First-principles data

Calculations on Cu5 In1 (space group P2/m) with hybrid DFT (HSE06) yield a mean atomic volume of 14 Å^3/atom. With DFT (r2SCAN), we obtain for ordered Ga<sub>0.25</sub>Al<sub>0.75</sub>N (space group P3m1) (+0.75% [0001] uniaxial strain) an E(ε) − E(0) of 0.662 meV/atom and a uniaxial stress σ (positive in tension) of 2.683 GPa. Calculations on F1 Li1 (space group P6<sub>3</sub>/mmc) with DFT (r2SCAN) yield a lowest ω<sub>opt</sub>(Γ) (< 0 if imaginary) of 248.0 cm-1, a mean electronic dielectric constant ε<sub>∞</sub> of 1.862, a n<sub>∞</sub> (orientational average) of 1.365 and an optical birefringence (extraordinary minus ordinary) of 0.004. Experiment gives F1 Li1 (Fm-3m) a refractive index of 1.38 (visible). Experiment gives F1 Li1 (cubic, Fm-3m) an electronic permittivity of 1.9. With HSE12+SOC, we obtain for beta-CdP2 (space group P43212) a mean atomic volume of 23 Å^3/atom. Experiment gives it a volume of 23.04 Å³/atom (diffraction). With PBEsol on HSE06 bands with spin–orbit coupling, we obtain for ordered In<sub>0.25</sub>Al<sub>0.75</sub>N (space group P3m1) (under biaxial strain of +0.8% in the (0001) plane) a direction-averaged μ<sub>e</sub> at 300 K of 512.0 cm2/V·s, an average electron mobility in the strained plane at 300 K of 539.9 cm2/V·s, an out-of-plane component of the electron mobility μ<sub>n</sub> under in-plane strain (300 K) of 456.1 cm2/V·s, a one-third of the trace of the hole mobility tensor at 300 K of 24.27 cm2/V·s, a mean mobility of holes parallel to the strained plane at 300 K of 36.40 cm2/V·s and a μ<sub>h</sub>,⊥ (⊥ to strained plane, T = 300 K) of 0.020 cm2/V·s. With SG4, we obtain for ordered MgS<sub>0.2</sub>Te<sub>0.8</sub> (space group I-4) a total (electronic + ionic) dielectric constant of 8. Calculations on BaZn2AlGe (space group Imm2) with DFT-PBEsol yield a DOS near E<sub>F</sub> (about ±0.2 eV) of 0.290 states/eV per atom, a Voigt–Reuss–Hill shear modulus of 40.52 GPa, a polycrystalline Young's modulus (Hill) of 98.87 GPa, a Drude ħω_p (rms average over x, y and z) of 3.875 eV, a mean ρ<sub>0</sub> × λ over crystal directions of 23.61 10⁻¹⁶ Ω m² and a polycrystalline Poisson's ratio ν (Hill average) of 0.220. Calculations on Au2 Cu1 (space group I4/mmm) with DFT-PBEsol yield a S-wave velocity of the polycrystalline material of 1.362 km s⁻¹ and a Debye temperature (elastic) of 185.9 K.